Computed values

| compound | symmetry | case | method | atomic volume [Å³ per atom] | measured |
|---|---|---|---|---|---|
| CdZnHfMg | Cm | - | DFT (r2SCAN) | 19.0 | - |
| scheelite-type BaWO4 | I41/a | -2.4% uniaxial strain along [001] | DFT-PBEsol | 16.4 | - |
| SnZnAg2Se3Te | Cm | - | MACE-MPA-0+D3(BJ) (machine-learned potential) | 27.3 | - |
| AlGaS3 | Cmc21 | (010)-plane biaxial strain: -1.5% | rev-vdW-DF2 | 19.2 | - |
| MnIr4 | C2/m | under 4 GPa pressure | PET-OMat-S (machine-learned potential) | 13.9 | - |
| Nb2Mg2O7 | C2/m | - | DFT (r2SCAN) | 13.4 | - |
| Au2BaP4 | Fddd | - | PET-OMAD-S (machine-learned potential) | 22.0 | volume 22.54 Å³/atom (293 K, diffraction) |
| WTa2S2Se4 | P3m1 | - | rev-vdW-DF2 | 21.3 | - |